{"compound": "Pb1 Se3 Sn1", "system": "freestanding sheet, +2.4% uniaxial strain in its plane, at right angles to a shortest lattice vector, other dimensions held", "method": "rev-vdW-DF2", "electronic density of states near the Fermi level (within about 0.2 eV) [states/eV per atom]": 0.379, "total energy per atom referenced to zero strain [meV atom⁻¹]": 2.515, "σ_2D (uniaxial, tensile positive) [N/m]": 1.201}
{"compound": "La4CuAlO8", "space_group": "C2/m", "method": "revPBE+D3(BJ)", "remark": "doubtful", "reciprocal of the direction-averaged inverse hole effective mass [m0]": 3.257}
{"compound": "B1 AgBr", "system": "+0.5% biaxial strain in the (111) plane", "experimental value": "unstrained AgBr (rocksalt, Fm-3m): electron mass = 0.288 m_e (polaron mass, cyclotron resonance)", "method": "WC", "average electron effective mass [m0]": 0.18}
{"compound": "ordered In₀.₅Ga₀.₅P", "space_group": "P3m1", "method": "PW91", "cell volume per atom [Å³/atom]": 23.6}
{"compound": "Al4 N6 Sc1 Y1", "space_group": "Cm", "system": "+0.75% biaxial strain in the (001) plane", "method": "PET-MAD-S 1.6 (machine-learned potential)", "total energy per atom referenced to zero strain [meV atom⁻¹]": 1.034, "average in-plane stress (tensile positive) [GPa]": 2.121}
{"compound": "ordered Ta₀.₅Nb₀.₅WMo", "space_group": "Amm2", "system": "+1.6% biaxial strain in the (100) plane", "method": "LDA", "electronic density of states near the Fermi level (within about 0.2 eV) [states/eV per atom]": 0.498}
{"compound": "Ag1 Al1", "space_group": "P6̄m2", "system": "+0.8% biaxial strain in the (0001) plane", "experimental value": "unstrained Ag1 Al1 (R-3m): volume = 17.18 Å³/atom (diffraction)", "method": "PET-OMat-S (machine-learned potential)", "cell volume per atom [Å³/atom]": 17.0}
{"compound": "Ge1 Se1", "system": "freestanding sheet, +1% biaxial strain in its plane", "method": "PET-OMat-S (machine-learned potential)", "remark": "doubtful: it relaxed to a cell whose proportions differ from the given one's by over 8%", "lowest optical-branch frequency at the BZ center (negative for an imaginary mode) [1/cm]": 68.67}
{"compound": "Fe6TeSe5", "space_group": "R32", "method": "PBE", "mass per unit volume [g/cm^3]": 6.715, "mean NN distance [Å]": 2.471, "length of lattice vector a [Å]": 6.387, "unit cell dimension c [Å]": 18.01, "average nearest-neighbor distance at the 8-coordinate Fe site [Å]": 2.665}
{"compound": "Co7 Fe8 Ni1", "space_group": "P4/mmm", "method": "MACE-MPA-0 (machine-learned potential)", "K_0 [GPa]": 203}
{"compound": "Al2 As3 Ga1", "space_group": "P3m1", "system": "+0.5% biaxial strain in the (0001) plane", "method": "HSE06@PBE", "calculated bandgap [eV]": 1.78}
{"compound": "ordered Ge₀.₂Si₀.₈C", "space_group": "I4̄", "method": "LDA", "remark": "doubtful", "average electron effective mass [m0]": 0.29}
{"compound": "cubic AlF₃", "system": "+1.5% biaxial strain in the (111) plane", "experimental value": "unstrained AlF3 (R-3c): band gap = 11.0 eV (approximate value)", "method": "GW (G0W0@PBEsol)", "calculated bandgap [eV]": 12.36}
{"compound": "Ge1 N4 Si2", "space_group": "Pm", "system": "+2% uniaxial strain along [010]", "method": "LDA", "cell volume per atom [Å³/atom]": 11.1}
{"compound": "ordered NbW₀.₅Mo₀.₅Se₄", "space_group": "Pmm2", "method": "r2SCAN+D3(BJ)", "formation energy from the elements [eV/atom]": -0.82}
{"compound": "Ag6 Au1 In4 Pd1", "space_group": "Cm", "method": "r2SCAN", "calculated bandgap [eV]": 0.00}
{"compound": "Cu1 Ni1", "space_group": "Pm3̄m", "method": "LDA", "formation energy from the elements [eV/atom]": 0.09}
{"compound": "L10 PtZn", "space_group": "P4/mmm", "method": "RPBE", "formation energy from the elements [eV/atom]": -0.55}
{"compound": "α-cristobalite GaPO₄", "system": "+1.6% uniaxial strain along [010], other dimensions held", "experimental value": "unstrained GaPO4 (P3121): band gap = 7.1 eV", "method": "B3LYP", "calculated lowest direct bandgap [eV]": 6.721}
{"compound": "Cd1 La2 P2 Te1", "space_group": "P6̄m2", "method": "HSE06@PBE", "calculated lowest direct bandgap [eV]": 2.306}
{"compound": "TiO₂-B", "system": "at 2 GPa", "experimental value": "TiO2 (anatase, I41/amd) at ambient pressure: smallest direct gap = 3.5 eV", "method": "r2SCAN", "calculated lowest direct bandgap [eV]": 3.434}
{"compound": "N3 Nb1 Ta2", "space_group": "P3", "system": "-2.4% uniaxial strain along [11-20]", "method": "LAK", "remark": "doubtful: the average over energy may be far from the value at the Fermi level itself, and can even change the other way", "electronic density of states near the Fermi level (within about 0.4 eV) [states/eV per atom]": 0.098}
{"compound": "Li5 S5 Ta1", "space_group": "C2/m", "method": "LAK", "cell volume per atom [Å³/atom]": 18.6}
{"compound": "I2 Sn1", "space_group": "R3̄m", "system": "on the lattice of PbI2", "method": "rVV10", "lowest optical-branch frequency at the BZ center (negative for an imaginary mode) [1/cm]": 17.86}
{"compound": "Li2CdZnP2", "space_group": "R3m", "system": "-4.5% uniaxial strain along [1-100]", "method": "PBE+D3", "reciprocal of the direction-averaged inverse hole effective mass [m0]": 0.236}
{"compound": "Ge1 I3 Tl1", "space_group": "R3m", "method": "r2SCAN", "cell volume per atom [Å³/atom]": 43.6}
{"compound": "A15 Nb₃Ir", "system": "+2.4% biaxial strain in the (001) plane", "method": "PBEsol", "remark": "doubtful: the k-mesh, or the interpolation on it, may be too coarse", "electronic density of states near the Fermi level (within about 0.2 eV) [states/eV per atom]": 0.681}
{"compound": "ZrTiGe2Si2", "space_group": "C2", "method": "r2SCAN", "electronic density of states near the Fermi level (within about 0.2 eV) [states/eV per atom]": 0.334}
{"compound": "In1 N1", "system": "+1% biaxial strain in the (11-20) plane", "method": "PBEsol", "lowest optical-branch frequency at the BZ center (negative for an imaginary mode) [1/cm]": 82.50}
{"compound": "Si-XII", "system": "-1% biaxial strain in the (0001) plane", "experimental value": "unstrained Si (phase not stated): smallest direct gap = 3.4 eV (4.2 K, at Γ point)", "method": "SCC-DFTB (tight binding)", "calculated lowest direct bandgap [eV]": 0.779}
{"compound": "Al1 In1 O3", "space_group": "R3c", "method": "rSCAN", "remark": "doubtful: it includes the strain energy of another functional's geometry", "formation energy from the elements [eV/atom]": -2.52}
{"compound": "Fe1 Ni3", "space_group": "C2/m", "experimental value": "Fe1 Ni3 (Pm-3m): saturation moment per atom = 1.183 μB (magnetic induction)", "method": "PBE", "magnetization M [μB per atom]": 1.14}